compound	space group	case	expt.	functional	remark	top zone-centre optical mode [1/cm]
wurtzite aluminium arsenide	P6$_{3}$mc	+1% biaxial strain parallel to (0001)	unstrained AlAs (zinc blende, F-43m): highest zone-centre phonon 363 cm⁻¹ (Raman)	PBE	without LO-TO splitting	345
WSe$_{3}$ (tungsten triselenide)	P4/ncc	-	-	PBEsol	without LO-TO splitting	344
CoAl (cobalt monoaluminide)	Pm$\bar{3}$m	at the lattice parameters of RuAl	-	PBEsol	without LO-TO splitting	247
SnHfS$_{2}$Se$_{2}$	P3m1	-2.25% strain applied along the [11$\bar{2}$0] axis	-	rVV10	without LO-TO splitting	312
HgZnTe2	P-4m2	-	-	PET-OMat-S+D3(BJ) (machine-learned potential)	without LO-TO splitting	174
CdI2-type magnesium diiodide	P$\bar{3}$m1	-	-	PBE+D3(BJ)	without LO-TO splitting	267
Al2NP	R3m	-	-	r2SCAN+rVV10	without LO-TO splitting	664
1H-AlCaSi	P$\bar{6}$m2	+1.5% biaxial strain in (0001), no Poisson relaxation	-	MACE-MPA-0 (machine-learned potential)	without LO-TO splitting	399
Pt2Mo-type Ni$_{2}$V	-	+1% strain applied along the [100] axis	-	PBEsol	without LO-TO splitting	275
AgCu11Al4	P-4m2	-	-	PET-OMAD-S (machine-learned potential)	without LO-TO splitting	281
AlGa$_{2}$As$_{3}$	P3m1	+2% strain along the [11$\bar{2}$0] axis, no transverse cell relaxation	-	GFN1-xTB (tight binding)	without LO-TO splitting	321
cubic columbium carbide	-	-	zone-centre TO phonon 17 THz, or 567 cm⁻¹ (zone-centre optical mode, TO and LO not distinguished)	LDA	without LO-TO splitting	552
MoSSe	P$\bar{6}$m2	-1% biaxial strain parallel to (0001)	MoSSe (Janus 2H-type monolayer, P3m1): highest zone-centre phonon 441 cm⁻¹ (monolayer, 298 K, Raman)	PBE+D3(BJ)	without LO-TO splitting	460
Zr6AlSiC4	P-6m2	-	-	PET-MAD-S 1.6 (machine-learned potential)	without LO-TO splitting	618
In$_{4}$NPSb$_{2}$	R3m	-	-	PET-OMat-S (machine-learned potential)	without LO-TO splitting	477
orthorhombic nickel monosilicide	Pnma	-	NiSi (Pnma): highest zone-centre phonon 398 cm⁻¹ (film, Raman scattering at room temperature)	GFN1-xTB (tight binding)	doubtful: it relaxed to a cell whose proportions differ from the given one's by over 8%; without LO-TO splitting	290
ordered Ge$_{0.5}$Si$_{0.5}$O$_{2}$	Cmmm	external pressure of 3 GPa	-	PBEsol	without LO-TO splitting	886
ordered In$_{0.25}$Ga$_{0.75}$Sb$_{0.75}$As$_{0.25}$	Cm	-	-	PET-OMat-S (machine-learned potential)	without LO-TO splitting	227
SiO$_{2}$ (silicon(IV) oxide)	Fd$\bar{3}$m	-1.2% strain applied along the [111] axis	unstrained SiO2 (rutile (stishovite), P42/mnm): highest zone-centre phonon 967 cm⁻¹ (Raman scattering)	PET-OMAD-S+D3(BJ) (machine-learned potential)	without LO-TO splitting	1201
GeMoCSn	P3m1	-	-	SevenNet-l3i5 (machine-learned potential)	without LO-TO splitting	517
HfNbO4	P-4m2	-	-	MACE-MPA-0 (machine-learned potential)	without LO-TO splitting	603
ordered Hf$_{0.5}$Zr$_{0.5}$MoO$_{4}$	P2/m	-	-	CHGNet 0.3.0+D3(BJ) (machine-learned potential)	without LO-TO splitting	625
Hg$_{2}$SrSi$_{2}$	Imm2	-	-	SevenNet-l3i5 (machine-learned potential)	without LO-TO splitting	305
ordered Nb$_{0.5}$Ta$_{0.5}$C	R$\bar{3}$m	at the lattice parameters of HfTaC$_{2}$	-	PBEsol	without LO-TO splitting	629